Calculations on orthorhombic Ga6AsP5 in #21 (uniaxial strain ε = +1.6% along [010]) with GGA-PBEsol yield a volume of 20.6 Å³ per atom.
Calculations on orthorhombic Lu2O3 in #63 ((010) plane strained biaxially by -3%) with GGA-PBEsol yield a volume of 12.0 Å³ per atom. Measurements on unstrained Lu2O3 (I213) find a volume of 14.02 Å³/atom (diffraction).
Calculations on C40 TiSi2 with DFT-LDA yield a volume of 13.5 Å³ per atom. In experiments on TiSi2 (Fddd), the volume is 14.14 Å³/atom (diffraction).
With HSE, we obtain for tetragonal PbS2 in #129 a volume of 22.4 Å³ per atom.
Calculations on cubic IrAu7 in #225 with MACE-MPA-0 (machine-learned potential) yield a volume of 17.5 Å³ per atom.
With MACE-MPA-0 (machine-learned potential), we obtain for rhombohedral Rb2KAu3Bi2 in #166 a volume of 34.9 Å³ per atom.
Calculations on FeSe2 in C2/m with r²SCAN yield a volume of 17.1 Å³ per atom. In experiments on FeSe2 (Pnnm), the volume is 16.61 Å³/atom (diffraction).
With Stillinger-Weber (force field), we obtain for rhombohedral ordered Hg0.25Zn0.75S0.75Te0.25 in #160 a volume of 23.0 Å³ per atom.
With HSE06+D3, we obtain for CTe2 in P42/mnm a volume of 40.3 Å³ per atom.
With PET-MAD-S 1.6 (machine-learned potential), we obtain for rhombohedral Al6GaP4As3 in #160 a volume of 21.5 Å³ per atom.
Calculations on orthorhombic SrSnO3 in #74 (at 7.5 gigapascals) with rigid-ion Morse (force field) yield a volume of 12.8 Å³ per atom. In the lab, SrSnO3 (Pnma) at ambient pressure shows a volume of 13.07 Å³/atom (diffraction).
With r²SCAN, we obtain for cubic FrKLaAgCl6 in #216 a volume of 32.7 Å³ per atom.
Calculations on SmCoSi in P4/nmm with GGA-PBEsol yield a volume of 17.7 Å³ per atom.
Calculations on trigonal ordered Hf0.8Zr0.2S1.2Se0.8 in #156 with PET-OMat-S+D3(BJ) (machine-learned potential) yield a volume of 22.7 Å³ per atom.
Calculations on orthorhombic CoAu4Cu3 in #47 with PET-OMat-S (machine-learned potential) yield a volume of 14.8 Å³ per atom.
Calculations on orthorhombic CaBr2 in #62 with r2SCAN+rVV10+SOC yield a volume of 32.4 Å³ per atom. In experiments on CaBr2 (Pnnm), the volume is 32.74 Å³/atom (diffraction).